DFT results

| Crystal | Symmetry | Case | experimental value | Method | Result |
|---|---|---|---|---|---|
| ZrPdCuAl | P63mc | - | - | DFT (r2SCAN) | electrons per atom (filled shells, Al 3p) 2.5; band centre from the Fermi level (filled shells, Al 3p) -2.92 eV |
| ScI3 | R-3 | - | - | r2SCAN+rVV10 | electron effective mass 2.90 electron masses |
| Y5Rh2Au2 | Cmce | - | - | DFT (r2SCAN) | formation energy -0.82 eV per atom |
| NpCl3 | P63/m | - | density 5.6 g/cm³ (298 K) | r2SCAN+U | energy above hull 0.0 meV/atom; density 5.47 g/cm³ |
| LaGa2Ge2 | I4/mmm | - | - | DFT (r2SCAN) | nearest neighbours (Ga–Ga) 2.49 Å; nearest neighbours (Ga–Ge) 2.62 Å; nearest neighbours (La–Ge) 3.33 Å |
| RhPtCu3 | C2/m | - | - | DFT (r2SCAN) | states at Fermi level with spin-orbit coupling 0.62 per eV per atom; cohesive energy with spin-orbit coupling 4.47 eV/atom |
| Cs2CuCl5 | I4mm | - | - | r2SCAN+rVV10 | hole mass (in the ab plane) 3.2 m_e; hole mass (along c) 1.5 m_e |
| RbMnTiSe3 | P21/m | - | - | r2SCAN+rVV10 | formation energy -1.28 eV per atom |
| K2BaPu3O12 | P-1 | - | - | r2SCAN+U | field gradient Vzz (K) 1.68 ×10²¹ V/m²; field gradient's asymmetry (K) 0.12; quadrupole coupling size (K) 2.46 MHz; highest NQR line (K) 1.23 MHz; field gradient Vzz (Ba) 7.79 ×10²¹ V/m²; field gradient's asymmetry (Ba) 0.51 |
| RaSrBiFeO6 | F-43m | - | - | r2SCAN+U | energy above hull 29 meV/atom; density 7.98 g/cm³; formation energy with spin-orbit coupling -2.060 eV/atom |
| SrRuIrB2 | I-4m2 | - | - | DFT (r2SCAN) | states at Fermi level with spin-orbit coupling 0.31 per eV per atom |
| Ca5Sn3 | I4/mcm | Mössbauer hyperfine parameters of 119Sn | - | DFT (r2SCAN) | mean isomer shift against CaSnO3 or SnO2 1.85 mm/s |
| Ca3Ni8Sn | R3m | - | - | DFT (r2SCAN) | resistivity times mean free path along worst axis 25.5 ×10⁻¹⁶ Ω m²; spin polarisation of current -2 % |
| NbPdAu | Pnma | - | - | DFT (r2SCAN) | colour CIELAB (L*) 78; colour CIELAB (a*) 3; colour CIELAB (b*) 5; colour CIELAB (C*) 6 |
| SrZnOS | Pca21 | - | - | DFT (r2SCAN) | formation energy -2.02 eV per atom |
| Ag3Ni2RhO6 | C2/m | - | - | r2SCAN+U | resistivity times mean free path along worst axis 36.3 ×10⁻¹⁶ Ω m²; spin polarisation of current 100 % |
| CsH2AsO3S | Cm | - | - | DFT (r2SCAN) | hole mass (at 2° from a) 4.3 m_e; hole mass (along b) 9.6 m_e; hole mass (at 2° from the normal to the ab plane) 28 m_e |
| AcWO4Br | C2/m | - | - | DFT (r2SCAN) | formation energy -2.80 eV per atom |
| Cs4SrSn3Se9 | R3 | - | volume 34.71 Å³/atom (293 K, diffraction) | r2SCAN+rVV10 | volume 34.9 Å³ per atom |
| NiSe | R3m | - | - | DFT (r2SCAN) | plasma frequency 2.94 eV; rms Fermi velocity 3.82 ×10⁵ m/s; resistivity times mean free path 23.4 ×10⁻¹⁶ Ω m²; lowest plasma frequency 1.41 eV; highest plasma frequency 4.69 eV; resistivity times mean free path along best axis 9.67 ×10⁻¹⁶ Ω m² |
| MnRu5Al6 | Cmmm | - | - | DFT (r2SCAN) | mean Bader basin volume (Mn) 13.5 Å³; mean Bader basin volume (Ru) 22.9 Å³; mean Bader basin volume (Al) 5.5 Å³ |
| ScFe6In6 | Immm | - | - | DFT (r2SCAN) | nearest neighbours (Fe–Fe) 2.63 Å; nearest neighbours (Fe–In) 2.72 Å; nearest neighbours (Sc–In) 2.99 Å |
| Ba4FePu3O12 | P-1 | - | - | r2SCAN+U | electrons per atom (filled shells, Ba 5p) 5.9; band centre from the valence band top (filled shells, Ba 5p) -12.07 eV; electrons per atom (filled shells, Fe 3d) 5.6; band centre from the valence band top (filled shells, Fe 3d) -6.41 eV; electrons per atom (filled shells, Pu 6d) 1.5; band centre from the valence band top (filled shells, Pu 6d) -3.83 eV |
| C17H14ClN3O4S | P-1 | - | - | r2SCAN+rVV10 | formation energy -0.14 eV per atom |